[r²SCAN] spinel Cr₂CoO₄ (#227): net spin moment = 0.00 μB/atom [lab value: saturation moment per atom = 0.0257 μB (spinel, 4 K)]
[G0W0@HSE06] Tb₂Ba₃P₄S₁₆ (#60), structure from r2SCAN relaxation (remark: 4f levels left out): computed E_gap = 4.34 eV
[vdW-DF-cx] C15 LaRu2 (Fd-3m): lattice parameter a = 7.614 angstrom [lab value: a = 7.703 Å (cubic Laves phase)]
[CAM-B3LYP] Sn₂ZnNa₂S₆ (#43), geometry from r2SCAN plus rVV10 nonlocal correlation: computed lowest direct bandgap = 5.52 eV [lab value: band gap = 2.71 eV (orthorhombic)]
[vdW-DF-cx] BeAl6O10 (P21/c): lattice parameter a = 8.965 angstrom, lattice parameter b = 13.886 angstrom, c-axis length = 9.598 angstrom, β = 90.03 °
[OFR2] alpha-CuN₃: formation enthalpy = 0.59 eV/atom [lab value: formation enthalpy = 281.3 kJ/mol (thermochemical measurement)]
[optB88-vdW] LBO (LiB₃O₅): formation enthalpy = -2.61 eV/atom [lab value: formation enthalpy = -1113.7 kcal/mol for Li2B6O10 (polycrystal, 298 K, solution calorimetry)]
[BLYP] RuO2 (Pa-3): net spin moment = 0.00 μB/atom
[QSGW with the vertex] omeiite (OsAs2) (Pnnm), on the r2SCAN structure: computed E_gap = 1.04 eV [lab value: optical gap = 0.9 eV (300 K, direct)]
[PBE0] rutile CrO2 (P42/mnm): θ_D = 835 K
[revPBE] ZnCo2O4 (Fd-3m): lattice parameter a = 8.209 angstrom [lab value: a = 8.047 Å (spinel)]
[SCAN] Rh₂Si (#62): lattice parameter a = 5.399 angstrom, lattice parameter b = 3.901 angstrom, c-axis length = 7.356 angstrom [lab value: a = 5.41, b = 3.93, c = 7.38 Å (X-ray diffraction, on the paper's own axes)]
[r2SCAN+rVV10] tetragonal Pb₂CsBr₅: c33 = 20.4 GPa, c44 = 11.4 GPa, c66 = 18.2 GPa
[r2SCAN, corrected for spin-orbit coupling] hexagonal Laves phase Fe₂Ta: formation enthalpy = -0.09 eV/atom [lab value: formation enthalpy = -57.8 kJ/mol]
[BEEF-vdW] rocksalt NaBr: lattice parameter a = 6.044 angstrom [lab value: a = 5.97 Å (rock-salt, 298 K)]
[r²SCAN] alpha-AgGaO2 (R-3m): atomization energy per atom = 4.27 eV/atom
[PBE] NbCuCs₂Se₄ (#70): lattice parameter a = 5.820 angstrom [lab value: a = 5.804, b = 14.486, c = 25.418 Å (293 K, X-ray diffraction, on the paper's own axes)]
[optB86b-vdW] Ru₃Ba₄O₁₀ (#64): computed lowest direct bandgap = 0.12 eV
[LAK] Er (P63/mmc): compression modulus = 46 GPa [lab value: bulk modulus = 44.913 GPa (hcp, adiabatic)]
[rev-vdW-DF2] hcp Hf: volume per atom = 21.9 Å^3/atom [lab value: volume = 22.35 Å³/atom (diffraction)]
[BEEF-vdW] Tl₂TeBr₆ (#128): volume per atom = 38.3 Å^3/atom [lab value: volume = 33.10 Å³/atom (diffraction)]
[rev-vdW-DF2, under hydrostatic pressure] ilmenite FeTiO3 (R-3): compression modulus = 191 GPa [lab value: bulk modulus = 170 GPa (ilmenite)]
[BEEF-vdW] h-MnYO₃ (#185): formation enthalpy = -2.75 eV/atom
[rVV10] zincblende InSb (#216): compression modulus = 37 GPa [lab value: bulk modulus = 47 GPa (zincblende)]